DFT results

At the r2SCANh level, AlBa2SbO6 in Fm-3m, #225 shows an atomic volume of 12.6 Å3/atom.
According to r²SCAN, Mn2YGe2 in I4/mmm, #139 has an atomic volume of 18.1 Å3/atom.
According to r2SCAN+rVV10, Zn3K2CsSb3 in P63/mcm, #193 has an atomic volume of 32.5 Å3/atom.
According to r2SCAN+U, manganese(IV) oxide (MnO2) in Cmmm, #65 has an atomic volume of 9.7 Å3/atom. In the lab, MnO2 (P42/mnm) shows a volume of 9.25 Å³/atom (diffraction).
According to r2SCAN+U, CoAgF5 in C2/c, #15 has an atomic volume of 13.6 Å3/atom. Experiment gives CoAgF5 (C2/c) a volume of 13.41 Å³/atom (293 K, diffraction).
According to r²SCAN, Ga5FeLu in P4/mmm, #123 has an atomic volume of 16.8 Å3/atom.
According to r2SCAN+U, Mn5O9 in P2/m, #10 has an atomic volume of 10.2 Å3/atom.
At the r2SCAN+U level, NiGaO5As in C2/c, #15 shows an atomic volume of 11.4 Å3/atom.
According to r2SCAN+rVV10, CuBaLi3Se3 in Cmme, #67 has an atomic volume of 20.2 Å3/atom.
At the r²SCAN level, ZnCuPd2 in P4/mmm, #123 (no spin) shows an atomic volume of 13.5 Å3/atom.
At the r²SCAN level, norbergite-type Fe3BO6 shows an atomic volume of 9.5 Å3/atom. When Fe3BO6 (Pnma) is measured, the volume is 9.60 Å³/atom (diffraction).
At the r2SCAN+U level, MnPb2SiO6 in R3, #146 shows an atomic volume of 15.6 Å3/atom.
According to r²SCAN, InNiY in P-62m, #189 has an atomic volume of 20.0 Å3/atom.
At the r2SCAN+U level, Ni2AgF6 in P21/c, #14 shows an atomic volume of 12.2 Å3/atom.
At the GGA-PBEsol level, V4ZrHf in F-43m, #216 shows an atomic volume of 15.8 Å3/atom.
According to r²SCAN, V2TiMgN4 in P-3m1, #164 has an atomic volume of 9.0 Å3/atom.
According to r2SCAN+U+rVV10, MnBi2Cs4Cl12 in R-3m, #166 has an atomic volume of 31.1 Å3/atom.
At the r2SCAN+rVV10 level, InSrCsSe3 in Cmcm, #63 shows an atomic volume of 34.8 Å3/atom.
According to r²SCAN, U3O5F2 in C2/m, #12 has an atomic volume of 13.2 Å3/atom.
According to r2SCAN+rVV10, Dy3HgC in Pm-3m has an atomic volume of 22.9 Å3/atom.
According to r2SCAN+U, FeMoO5H in C2/c, #15 has an atomic volume of 12.8 Å3/atom.
At the r²SCAN level, Eu2SrCl6 in P-3m1, #164 shows an atomic volume of 28.1 Å3/atom.
At the r2SCAN+rVV10 level, AlAcF6 in R-3m, #166 shows an atomic volume of 12.1 Å3/atom.
According to r2SCAN+D4, AuHgSF in P21/c, #14 has an atomic volume of 20.6 Å3/atom.